At the mBEEF level, VS2 (P63/mmc) (on the lattice of NbS2) shows a density of states N(E) averaged over approximately E$_F$ ± 0.4 eV of 0.378 states/eV per atom, a spin polarization around the Fermi energy of 89.53 % and a maximum local spin moment of 1.312 μ_B.
At the GGA-PBEsol level, MnGa$_2$SbO$_8$ (No. 65) (15 GPa) shows a density of states N(E) averaged over approximately E$_F$ ± 0.4 eV of 0.216 states/eV per atom, a spin polarization around the Fermi energy of 80.08 % and a maximum local spin moment of 1.852 μ_B.
At the r²SCAN+D3(BJ) level, VSeS (No. 6) (ferromagnetic) shows a density of states N(E) averaged over approximately E$_F$ ± 0.4 eV of 0.392 states/eV per atom, a spin polarization around the Fermi energy of 4.62 % and a maximum local spin moment of 1.026 μ_B.
According to GGA-PBEsol, Sn$_4$CdTe$_5$ (No. 187) has a density of states N(E) averaged over approximately E$_F$ ± 0.4 eV of 0.185 states/eV per atom.
According to MS2, Co$_3$Ni$_3$Ge$_2$Si$_4$ (No. 6) (remark: doubtful: the average over energy may be far from the value at the Fermi level itself, and can even change the other way) has a density of states N(E) averaged over approximately E$_F$ ± 0.4 eV of 0.508 states/eV per atom.
According to r²SCAN, Ni$_2$GaS$_3$ (No. 8) has a density of states N(E) averaged over approximately E$_F$ ± 0.4 eV of 0.485 states/eV per atom.
According to GGA-PBEsol, Fe$_4$B$_3$ (No. 15) (shear strain of +4.5% between the [001] and [010] directions) has a density of states N(E) averaged over approximately E$_F$ ± 0.4 eV of 0.691 states/eV per atom, a spin polarization around the Fermi energy of -30.97 %, a maximum local spin moment of 1.715 μ_B, an energy difference ΔE with respect to the unstrained lattice of 6.670 meV/atom and a τ$_{shear}$ of 5.693 GPa.
According to GGA-PBEsol, FeRu3 (I4/mmm) has a density of states N(E) averaged over approximately E$_F$ ± 0.4 eV of 1.185 states/eV per atom, a maximum local spin moment of 1.760 μ_B, an E$_{MCA}$ (positive: easy axis, negative: easy plane) of 0.062 meV/atom, a uniaxial magnetocrystalline anisotropy constant K$_u$ (positive for easy axis) of 0.776 MJ/m³ and an orbital magnetic moment of the most magnetic element of 0.058 μ_B.
At the r²SCAN level, MnNi2P (P4/mmm) shows a density of states N(E) averaged over approximately E$_F$ ± 0.4 eV of 0.564 states/eV per atom and a maximum local spin moment of 3.486 μ_B.
At the r²SCAN+rVV10 level, CrCu3 (I4/mmm) (on the lattice of CrAl3) shows a density of states N(E) averaged over approximately E$_F$ ± 0.4 eV of 0.363 states/eV per atom and a maximum local spin moment of 3.761 μ_B.
According to GAM, TiRe3S4Se4 (P3m1) has a density of states N(E) averaged over approximately E$_F$ ± 0.4 eV of 0.779 states/eV per atom.
At the r²SCAN level, PdPtBi$_2$O$_8$ (No. 10) ((100) in-plane biaxial strain of +1%) shows a density of states N(E) averaged over approximately E$_F$ ± 0.4 eV of 0.344 states/eV per atom.
According to PBEsol+SOC, Rh2Si2U (I4/mmm, #139) has a density of states N(E) averaged over approximately E$_F$ ± 0.4 eV of 1.261 states/eV per atom, a maximum local spin moment of 1.274 μ_B and a maximum magnitude of the site-projected orbital moment of 2.037 μ_B. As measured, Rh2Si2U (I4/mmm) has an ordered moment of 1.96 μB (powder, for U, 4.2 K, neutron diffraction).
At the optB86b-vdW level, Pd$_2$Cu$_7$Sn$_3$ (No. 44) shows a density of states N(E) averaged over approximately E$_F$ ± 0.4 eV of 0.321 states/eV per atom.
According to TM, Ga$_2$Al$_6$P$_6$BiSb (No. 8) (0.5 GPa) (remark: doubtful: the average over energy may be far from the value at the Fermi level itself, and can even change the other way) has a density of states N(E) averaged over approximately E$_F$ ± 0.4 eV of 0.102 states/eV per atom.
At the r²SCAN level, NaCuCoTeSe (No. 156) shows a density of states N(E) averaged over approximately E$_F$ ± 0.4 eV of 0.444 states/eV per atom, a spin polarization around the Fermi energy of -35.52 % and a maximum local spin moment of 2.232 μ_B.
According to GGA-PBEsol, FePd$_4$Zn (No. 123) (shear strain of +3.6% between the [110] and [001] directions) (remark: not the ground state) has a density of states N(E) averaged over approximately E$_F$ ± 0.4 eV of 0.740 states/eV per atom, a maximum local spin moment of 3.074 μ_B, an energy difference ΔE with respect to the unstrained lattice of 5.716 meV/atom and a τ$_{shear}$ of 3.639 GPa.
According to PBEsol+SOC, Mn$_2$Ge (No. 194) (spin polarization neglected) has a density of states N(E) averaged over approximately E$_F$ ± 0.4 eV of 1.875 states/eV per atom and an energy relative to the FM-initialized state of 237.3 meV per Mn atom.
At the vdW-DF2 level, HfTi$_3$Se$_8$ (No. 12) (1.5 GPa) shows a density of states N(E) averaged over approximately E$_F$ ± 0.4 eV of 0.292 states/eV per atom.
At the N12 level, SrLaZn$_2$Si$_2$ (No. 51) shows a density of states N(E) averaged over approximately E$_F$ ± 0.4 eV of 0.534 states/eV per atom.
At the WC level, Mn$_3$Si$_4$ (No. 139) (ferromagnetic) shows a density of states N(E) averaged over approximately E$_F$ ± 0.4 eV of 0.629 states/eV per atom.
According to AM05, LaNi$_3$PtGa$_6$ (No. 38) has a density of states N(E) averaged over approximately E$_F$ ± 0.4 eV of 0.415 states/eV per atom.
According to optB86b-vdW, TaCu$_6$Al$_5$ (No. 65) ((001) in-plane biaxial strain of +0.8%) has a density of states N(E) averaged over approximately E$_F$ ± 0.4 eV of 0.402 states/eV per atom.
At the GGA-PBEsol level, Si$_3$C$_2$Sn (No. 156) shows a density of states N(E) averaged over approximately E$_F$ ± 0.4 eV of 0.148 states/eV per atom, a polycrystalline shear modulus in the Voigt-Reuss-Hill approximation of 67.81 GPa, a Young's modulus (Voigt–Reuss–Hill average) of 172.3 GPa, an elastic stiffness c11 of 196.2 GPa, an elastic stiffness c12 of 84.06 GPa and an elastic stiffness c13 of 67.79 GPa.